First-principles data

Q: What does OFR2 give for Ni2B (space group #140)?
A: The volume is 9 Å3/atom.
As measured, it has a volume of 8.82 Å³/atom (diffraction).

Q: What does HSEsol give for ZrIn3 (space group I4/mmm) (+1.2% biaxial strain in the (001) plane)?
A: The volume is 22 Å3/atom.

Task: estimate the rVV10 result for WOF3 (space group Cmcm) (+1.6% biaxial strain in the (100) plane).
Answer: volume 13 Å3/atom

Task: estimate the HISS result for Cu4Fe2SiGeS8 (space group Pm).
Answer: volume 19 Å3/atom

Task: estimate the MS0 result for Ca2K3F7 (space group #139).
Answer: volume 18 Å3/atom

Task: estimate the r²SCAN+SOC result for Tl2Ba2O5 (space group #46) ((001) plane strained biaxially by +2.4%).
Answer: volume 19 Å3/atom
Measurements on unstrained Tl2Ba2O5 (Pnma) find a volume of 18.17 Å³/atom (diffraction).

Task: estimate the SOGGA result for MgLa2Y (space group P4mm) (+0.8% biaxial strain in the (001) plane).
Answer: volume 31 Å3/atom

Task: estimate the r²SCAN result for AgZrHf (space group #107).
Answer: volume 21 Å3/atom

Task: estimate the HSE06 result for CoTlCl3 (space group #194) ((10-10) plane strained biaxially by -1.6%).
Answer: volume 25 Å3/atom

Task: estimate the HSE06 result for Cu3Au (space group #139).
Answer: volume 13 Å3/atom
Experiment gives Cu3Au (Pm-3m) a volume of 13.08 Å³/atom (diffraction).

Q: What does r²SCAN give for CdHgZn4S6 (space group P3m1)?
A: The volume is 21 Å3/atom.

Task: estimate the PET-OMat-S (machine-learned potential) result for TbRu2B2 (space group I4/mmm) (-0.5% uniaxial strain along [110]).
Answer: volume 15 Å3/atom